β-cristobalite-type GeO₂ (I-42d), [001] axis strained uniaxially by -1.2%
functional: r²SCAN
average volume per atom: 16.0 Å3/atom
measured: unstrained GeO2 (P42/mnm): volume = 9.20 Å³/atom (diffraction)

SrAu₂Al (R-3m)
functional: PET-MAD-S 1.6 (machine-learned potential)
C44: 24.22 GPa
Poisson's ratio (Hill): 0.303
polycrystalline P-wave velocity: 3.410 km s⁻¹
v_t (polycrystal): 1.812 km s⁻¹
Debye temperature from elastic wave velocities: 210.3 K